spinel MgIn$_2$O$_4$, H interstitial; the study of a defect (r2SCAN, against HSE06's band edges); ΔH$_f$ of the defect at E$_F$ = E$_{VBM}$ + E$_g$/2 in its most favorable growth limit: 0.24 eV
kesterite-type Cu$_2$ZnSiTe$_4$; HSE06; theoretical E$_g$^dir: 1.47 eV; theoretical fundamental gap including spin–orbit effects: 1.04 eV; vs experimental value: Cu2ZnSiTe4 (stannite, I-42m): band gap = 1.47 eV (300 K, direct); Cu2ZnSiTe4 (tetragonal, I-42m): band gap = 1.47 eV
LaPaO4 (space group I41/amd); r²SCAN; formation enthalpy: -3.97 eV atom⁻¹
AgAl31O48 (space group R3); r²SCAN (remark: the magnetic order is undecided); maximum local magnetic moment: 0.77 μB; volume magnetization μ$_{0M}$: 0.03 T; energy change from FM to the most stable non-FM ordering: 0.0 meV per magnetic atom
fluorite ThO$_2$; r²SCAN; V/N: 14.7 Å^3/atom; vs experimental value: volume = 14.63 Å³/atom (diffraction)
Zr25Pd3Ge12 (space group C2), no spin; r²SCAN; theoretical density: 7.24 g cm⁻³; crystal binding energy relative to isolated atoms: 5.80 eV atom⁻¹; electronic density of states at the Fermi level N(E$_F$): 0.643 per eV per atom
Ti$_4$Nb$_2$N$_7$ (space group P-3m1); r²SCAN; magnetization M: 0.00 Bohr magnetons per atom
Na$_3$LiWO$_5$ (space group P-1); r²SCAN; theoretical E$_g$: 3.95 eV
KZr$_4$O$_3$ (space group R-3m); r²SCAN; shear modulus μ: 82 GPa; tensile modulus: 204 GPa
Mg$_4$Zr$_5$ (space group Im-3m); a learned potential, on a structure that the potential relaxed and DFT didn't; V$_{MLIP}$ (MLIP-relaxed geometry, not DFT-relaxed): 22.34 Å^3/atom; MLFF formation energy E$_{form}$ of the MLFF-optimised structure without DFT re-optimisation: 0.135 eV atom⁻¹; ΔE$_{MLIP}$ vs. competing phases (MLIP-relaxed, not DFT-relaxed): 142 meV per atom
GeSiB$_5$ (space group C2); PBEsol; bulk modulus K: 158 GPa
La(OH)$_2$F (space group P2$_1$/m); r²SCAN; hydrogenic donor ionization energy E$_D$: 162.86 meV; hydrogenic donor radius: 4.7 Å; effective static dielectric constant seen by a point charge: 10.5
MnNi$_2$InN (space group P-3m1); r²SCAN; theoretical density: 8.40 g cm⁻³; signed distance to the hull of all other phases (positive above): 120 meV per atom; crystal binding energy relative to isolated atoms: 4.15 eV atom⁻¹; electronic density of states at the Fermi level N(E$_F$): 0.29 per eV per atom
P2Te3O14 (space group R-3m); r2SCAN+D4; formation enthalpy: -1.40 eV atom⁻¹
La$_2$Po$_3$ (space group R-3m); r²SCAN; shear modulus μ: 8 GPa; tensile modulus: 21 GPa
SrLa2Y5NiBi6S2 (space group P63mc); r2SCAN+rVV10 (remark: with spin-orbit coupling); signed distance to the hull of all other phases (positive above): 54 meV per atom
Sr$_3$TaO$_6$ (space group P2$_1$/c); r²SCAN; theoretical E$_g$: 0.00 eV
CaLaNiTaO$_6$ (space group Pc); HSE06, on the structure from r2SCAN+U; high-frequency dielectric constant: 4.33
CuRh2O4 (space group I41/amd); r²SCAN; theoretical density: 7.27 g cm⁻³; signed distance to the hull of all other phases (positive above): 19 meV per atom; crystal binding energy relative to isolated atoms: 4.59 eV atom⁻¹; electronic density of states at the Fermi level N(E$_F$): 0.33 per eV per atom
Ca3TeO6 (space group R-3), (11-20) surface; r²SCAN (remark: from the mean of two faces 0.8 eV apart; about 1.5 eV less on a face of like energy); semilocal ionisation potential IP = E$_{vac}$ − E$_V$: 5.57 eV; CBM depth below vacuum (semi-local functional): 1.68 eV
YbBO3 (space group R-3c); r²SCAN; average surface energy of the equilibrium crystal shape: 0.97 J/m²; percentage of total facet area from the dominant form in the equilibrium morphology: 69 %; Wulff shape flatness: 1.22; particle elongation (Gibbs–Wulff construction): 1; Wulff crystal sphericity: 0.90; E$_f$ of a 5 nm nanoparticle: -3.023 eV atom⁻¹
Co$_2$(TeO$_3$)F$_2$ (space group Pnma); r2SCAN+U; formation enthalpy: -1.69 eV atom⁻¹
KCo7AlAs24 (space group R3); r²SCAN; V/N: 17.5 Å^3/atom
Na$_7$Be$_8$GaCmO$_4$(AsO$_4$)$_7$ (space group C2); PBE0; formation enthalpy: -2.06 eV atom⁻¹